DFT results

We ran r²SCAN+rVV10+SOC on ordered Ba$_{0.5}$Sr$_{0.5}$Mg$_{2}$InGa (Amm2, No. 38) and found that its calculated E$_{g}$ is 0.00 eV.
We ran HSE on Cd$_{2}$SnS$_{2}$Te (P3m1, No. 156) (using the Cd$_{2}$ZnS$_{2}$Te cell parameters) and found that its calculated E$_{g}$ is 0.75 eV.
When ordered Hg$_{0.25}$Cd$_{0.75}$S$_{0.5}$Se$_{0.5}$ (Pmm2, No. 25) is calculated with evGW@r²SCAN, the calculated E$_{g}$ is 1.20 eV.
In the lab, ZnTe (P63mc) shows a band gap of 2.3 eV (nanostructure, micro-photoluminescence of single nanowires at room temperature). When wurtzite zinc telluride (uniaxial strain ∥ [11$\bar{2}$0]: +1.5%, transverse dimensions constant) is calculated with TASK, the calculated E$_{g}$ is 2.56 eV.